{"formula": "In3AlP4", "sg": "Cm", "case": "on the lattice of Ga3AlP4", "xc": "DFT (PBEsol)", "calculated Eg^dir [eV]": 1.581, "experiment": "In3AlP4 (alloy, P63mc): band gap = 2.05 eV (nanostructure, 300 K, cathodoluminescence)"}
{"formula": "ζ-niobium pentoxide", "case": "under uniaxial strain of -0.5% in the [100] direction", "xc": "DFT (PBEsol)", "calculated Eg [eV]": 2.63, "experiment": "unstrained Nb2O5 (amorphous): band gap = 3.4 eV"}
{"formula": "PtTe", "sg": "R-3m", "xc": "optB88-vdW", "cell volume per atom [Å^3/atom]": 24.4, "experiment": "volume = 22.65 Å³/atom (diffraction)"}
{"formula": "SiGe", "sg": "Cm", "xc": "DFT (PBE)", "cell parameter a [Å]": 17.29, "unit-cell edge length b [Å]": 3.972, "lattice constant c [Å]": 7.935, "mass per unit volume [g/cc]": 3.784, "mean nearest-neighbour distance [Å]": 2.409, "∠(a, c) of the conventional cell [deg]": 103.3}
{"formula": "Hf2ZrCN2", "sg": "C2/m", "case": "C2/m order", "xc": "PET-OMAD-S (machine-learned potential)", "E_f [eV per atom]": -1.70}
{"formula": "FePtPdNi", "sg": "Pmmm", "case": "+1.5% biaxial strain in the (010) plane, other dimensions held", "xc": "DFT (PBEsol)", "N(E) within ~0.2 eV of EF [states/eV per atom]": 0.906, "average band velocity magnitude at EF [10⁵ m/s]": 3.134, "spin polarization ratio near the Fermi energy [%]": -56.42, "largest on-site spin moment [μB]": 3.158, "mean in-plane stress (negative in compression) [GPa]": 6.712}
{"formula": "rock-salt HfC", "sg": "Fm-3m", "xc": "AM05", "N(E) within ~0.2 eV of EF [states/eV per atom]": 0.144, "G_VRH [GPa]": 194.5, "polycrystalline Young's modulus (Hill) [GPa]": 465.3, "single-crystal elastic constant C11 [GPa]": 553.5, "single-crystal elastic constant C12 [GPa]": 106.3, "single-crystal elastic constant C44 [GPa]": 177.2, "experiment": "shear modulus = 179 GPa (ceramic, 298 K, self-bonded sintered compact), Young's modulus = 400 GPa (293 K), C11 = 500 GPa, C12 = 114 GPa (B1 NaCl, 298 K), C44 = 180 GPa"}
{"formula": "GeSi3", "sg": "P-4m2", "case": "-1% (100) biaxial strain", "xc": "HSE06@PBE", "calculated Eg^dir [eV]": 1.022}
{"formula": "ZrCS", "sg": "C2/m", "case": "+1% biaxial strain in the (001) plane", "xc": "DFT (PBE)", "cell volume per atom [Å^3/atom]": 15.3}
{"formula": "Ni2GeSi", "sg": "Cm", "xc": "PET-OMat-S (machine-learned potential)", "min. optical phonon freq. at Γ (imag. as negative) [cm⁻¹]": 92.70}
{"formula": "TiMoSe4", "sg": "Imma", "xc": "PET-MAD-S 1.6 (machine-learned potential)", "bulk modulus B0 [GPa]": 59}
{"formula": "CoNiCuAl3", "sg": "Pm", "xc": "MACE-MPA-0 (machine-learned potential)", "G_VRH [GPa]": 69.91, "polycrystalline Young's modulus (Hill) [GPa]": 183.3, "Poisson's ratio (Voigt–Reuss–Hill average)": 0.311, "speed of sound (longitudinal, polycrystalline) [km s⁻¹]": 6.540, "vt (polycrystal) [km s⁻¹]": 3.425, "elastic Debye temperature θD [K]": 495.9}
{"formula": "WSiC2", "sg": "I-42d", "case": "(001)-plane biaxial strain: +2%, cell clamped out of plane", "xc": "r2SCAN meta-GGA", "N(E) within ~0.2 eV of EF [states/eV per atom]": 0.668}
{"formula": "Na5Sb5P6H2", "sg": "Cm", "xc": "PET-OMat-S (machine-learned potential)", "remark": "without LO-TO splitting", "top zone-centre optical mode [cm⁻¹]": 1587}
{"formula": "Zn7S6Se", "sg": "Imm2", "case": "-1% biaxial strain in the (001) plane", "xc": "r2SCAN meta-GGA", "cell parameter a [Å]": 3.798, "unit-cell edge length b [Å]": 26.61, "lattice constant c [Å]": 5.486, "mass per unit volume [g/cc]": 4.366, "mean nearest-neighbour distance [Å]": 2.333, "minimum first-shell distance around Zn [Å]": 2.321}
{"formula": "KAgTe", "sg": "P4/nmm", "xc": "PET-MAD-S 1.6+D3(BJ) (machine-learned potential)", "E_f [eV per atom]": -0.76}
{"formula": "anatase TiO2", "sg": "I41/amd", "case": "-1% biaxial strain in the (110) plane", "xc": "DFT (PBEsol)", "remark": "without LO-TO splitting", "top zone-centre optical mode [cm⁻¹]": 628, "experiment": "unstrained TiO2 (anatase, I41/amd): highest zone-centre phonon = 639 cm⁻¹ (powder, Raman)"}
{"formula": "RuCoNiSi6", "sg": "P3m1", "xc": "revTPSS", "remark": "doubtful: it includes the strain energy of another functional's geometry", "E_f [eV per atom]": -0.44}
{"formula": "Zr4TiO10", "sg": "R-3m", "xc": "r2SCAN meta-GGA", "remark": "doubtful: it includes the strain energy of another functional's geometry", "E_f [eV per atom]": -3.55}
{"formula": "rock-salt SrTe", "sg": "Fm-3m", "xc": "DFT (PBEsol)", "G_VRH [GPa]": 22.04, "polycrystalline Young's modulus (Hill) [GPa]": 54.94, "single-crystal elastic constant C11 [GPa]": 87.51, "single-crystal elastic constant C12 [GPa]": 10.45, "single-crystal elastic constant C44 [GPa]": 14.89}
{"formula": "Ta2NbC3", "sg": "Immm", "xc": "DFT-LDA", "N(E) within ~0.2 eV of EF [states/eV per atom]": 0.320}
{"formula": "CaGa2P2", "sg": "P63/mmc", "case": "+2.4% biaxial strain in the (0001) plane", "xc": "DFT (PBE)", "min. optical phonon freq. at Γ (imag. as negative) [cm⁻¹]": 56.00}
{"formula": "NdCoAuSi3", "sg": "P-6m2", "xc": "MACE-MPA-0 (machine-learned potential)", "remark": "not the ground state; without LO-TO splitting", "top zone-centre optical mode [cm⁻¹]": 386}
{"formula": "CoSc2SnO6", "sg": "P-6m2", "xc": "DFT (PBEsol)", "mass per unit volume [g/cc]": 5.089, "mean nearest-neighbour distance [Å]": 2.013, "cell parameter a [Å]": 3.427, "lattice constant c [Å]": 11.66, "average nearest-neighbor distance at the 5-coordinate Co site [Å]": 1.988}
{"formula": "BaSc2ZrS4", "sg": "C2/m", "case": "+0.75% (001) biaxial strain", "xc": "DFT (PBE)", "cell parameter a [Å]": 12.18, "unit-cell edge length b [Å]": 3.754, "lattice constant c [Å]": 8.022, "mass per unit volume [g/cc]": 4.099, "mean nearest-neighbour distance [Å]": 2.614, "minimum first-shell distance around Zr [Å]": 2.674}
{"formula": "lead titanate", "sg": "P4mm", "xc": "MS2", "relative energy E_rel (reference: Pm-3m structure) [meV per atom]": -5.31}
{"formula": "Ti3SiC4", "sg": "P-43m", "xc": "DFT (PBEsol)", "cell volume per atom [Å^3/atom]": 12.3}
{"formula": "RuCo2Cu", "sg": "Cm", "case": "-3% (100) biaxial strain", "xc": "DFT (PBE)", "maximum distance from Cu to its first-shell neighbors [Å]": 2.661}
{"formula": "K5RbS6", "sg": "Amm2", "xc": "HSE06@PBE", "calculated Eg [eV]": 2.53}
{"formula": "orthorhombic Ba2SiO4", "sg": "Pnma", "case": "at 8 GPa", "xc": "DFT (PBEsol)", "maximum distance from Ba to its first-shell neighbors [Å]": 2.782, "relative change in volume ΔV/V0 [%]": -7.916}
{"formula": "MoRuSe2Te2", "sg": "P2/m", "xc": "DFT (PBEsol)", "calculated Eg [eV]": 0.00}
{"formula": "CsVBr3", "sg": "P6_3/mmc", "case": "(10-10)-plane biaxial strain: +4.5%, cell clamped out of plane", "xc": "r2SCAN meta-GGA", "remark": "not the ground state; without LO-TO splitting", "top zone-centre optical mode [cm⁻¹]": 253}